DFT results

gamma-WAg₂O₄; SCAN; lattice parameter a: 9.319 Å; vs measured: a = 9.35 Å (powder)
1T-TiTe₂ (space group P3̄m1); HSE06; lattice parameter a: 3.782 Å; lattice parameter c: 7.065 Å; vs measured: a = 3.766, c = 6.491 Å (octahedral coordination)